First-principles data

intermetallic ZrPd4Sn (Cmmm) by r2SCAN → mean atomic volume 16.8 Å3/atom
samarium iron aluminum sulfide Sm3FeAlS7 (P63) by r2SCAN → mean atomic volume 21.3 Å3/atom
La4BiPSe2 (P2/m) by r2SCAN+rVV10 → mean atomic volume 30.1 Å3/atom
zirconium nickel phosphide Zr3Ni7P4 (C2/m) by r2SCAN → mean atomic volume 12.8 Å3/atom
intermetallic LuMn2 (Cmcm) by r2SCAN → mean atomic volume 18.3 Å3/atom
TaV5Mo4 (P4/mmm) by r2SCAN → mean atomic volume 14.6 Å3/atom
potassium cadmium chloride KCd5Cl11 (C2/m) by r2SCAN+rVV10 → mean atomic volume 26.3 Å3/atom
Hf2GeN (P63/mmc) by r2SCAN → mean atomic volume 15.2 Å3/atom
titanium silicide Ti5Si4 (P41212) by r2SCAN → mean atomic volume 15.1 Å3/atom
intermetallic Er3Rh3Ga8 (Immm) by r2SCAN → mean atomic volume 17.5 Å3/atom
intermetallic La2PtAu3Zn4 (P-4m2) by r2SCAN → mean atomic volume 20.4 Å3/atom
yttrium palladium aluminum germanide YPdAl4Ge2 (R-3m) by r2SCAN → mean atomic volume 19.4 Å3/atom
intermetallic La2RhPtIn4 (Amm2) by r2SCAN → mean atomic volume 23.5 Å3/atom
thallium promethium magnesium bromide TlPmMgBr6 (P-31c) by r2SCAN+rVV10 → mean atomic volume 34.4 Å3/atom
intermetallic La2NiRh2 (Immm) by r2SCAN → mean atomic volume 20.7 Å3/atom
cerium uranium oxide Ce2U3O10 (P-1) by r2SCAN+U → mean atomic volume 13.6 Å3/atom
intermetallic ScMg3Zr3 (P63/m) by r2SCAN → mean atomic volume 22.8 Å3/atom
K2TcOCl5 (Pnma) by r2SCAN+rVV10 → mean atomic volume 23.6 Å3/atom
SrMoON2 (Pmc21) by r2SCAN → mean atomic volume 13.7 Å3/atom
NaLiCe2S4 (Imma) by r2SCAN → mean atomic volume 24.1 Å3/atom
RbZnPuSe3 (Cmcm) by r2SCAN+rVV10 → mean atomic volume 29.1 Å3/atom
Ca6AuIn5 (Cmmm) by r2SCAN → mean atomic volume 27.5 Å3/atom
In2TeSe (I41/amd) by r2SCAN+rVV10 → mean atomic volume 27.3 Å3/atom
rubidium niobium chloride Rb2NbCl6 (Fm-3m) by r2SCAN+rVV10 → mean atomic volume 27.4 Å3/atom
TaRu3Al2 (P4/mmm) by r2SCAN → mean atomic volume 14.2 Å3/atom
C6H10N20O6 (P-1) by r2SCAN+rVV10 → mean atomic volume 9.5 Å3/atom; vs observed: volume 9.89 Å³/atom (173 K, diffraction)
intermetallic Y5In3 (Cmmm) by r2SCAN → mean atomic volume 28.3 Å3/atom
thallium mercury plutonium bromide TlHg2PuBr8 (P-1) by r2SCAN+rVV10 → mean atomic volume 34.0 Å3/atom
BiMnSe2 (R-3m) by r2SCAN+rVV10 → mean atomic volume 24.8 Å3/atom
Y8Ge3Te4Se (R-3m) by r2SCAN+rVV10 → mean atomic volume 27.1 Å3/atom
cesium thallium mercury chloride CsTl2HgCl5 (I4/mcm) by r2SCAN+rVV10 → mean atomic volume 29.9 Å3/atom
rubidium thallium aluminum oxide Rb2TlAlO4 (I-4) by r2SCAN → mean atomic volume 17.7 Å3/atom